First-principles data

Crystal	Symmetry	observed	Theory	Average volume per atom [Å^3/atom]
rubidium manganese indium iodide (Rb2MnInI6)	No. 2	-	r2SCAN+U+rVV10	40.2
Cs2Ag2PbF6	C2/m	-	DFT-r2SCAN	21.2
TlRh(CO3)2	No. 148	-	DFT-r2SCAN	12.9
actinium technetium oxide (Ac6TcO12)	No. 148	-	DFT-r2SCAN	17.6
SrAlCmO4	No. 107	-	DFT-r2SCAN	12.2
Zr(Se2O5)(SeO4)	Cc	-	DFT-r2SCAN	15.9
intermetallic Sr7Al4Sn9	No. 42	-	DFT-r2SCAN	31.1
intermetallic YFe5Ga7	No. 44	-	DFT-r2SCAN	14.6
Tl2CdF8	C2/m	-	DFT-r2SCAN	15.2
Sr2GaAsTe5	No. 36	-	r2SCAN+rVV10	31.6
MnBPO4(OH)2	No. 152	-	r2SCAN+U	9.7
intermetallic Sc2CuAl	No. 38	-	DFT-r2SCAN	19.0
lithium phosphide (Li4P3)	No. 62	-	DFT-r2SCAN	15.7
C3H5BrCuN3S	No. 14	volume = 12.52 Å³/atom (100 K, diffraction)	r2SCAN+rVV10	12.2
intermetallic HfCo4Al8	No. 139	-	DFT-r2SCAN	13.4
sodium thallium protactinium sulfide (NaTl3Pa2S6)	No. 12	-	r2SCAN+rVV10	26.3
CsRb5Cl6	C2/m	-	r2SCAN+rVV10	36.1
Sc6P2S3	No. 12	-	DFT-r2SCAN	19.2
MnTa3(PO4)6	No. 1	-	r2SCAN+U	14.0
AgPd2(PO4)2	No. 70	-	DFT-r2SCAN	11.8
FeThF6	I4/mmm	-	r2SCAN+U	20.0
Rb2CeP2S7	No. 5	-	r2SCAN+rVV10	27.8
cesium thallium selenide (CsTlSe4)	No. 8	-	r2SCAN+rVV10	31.4
scandium phosphide (Sc2P)	No. 62	-	DFT-r2SCAN	18.6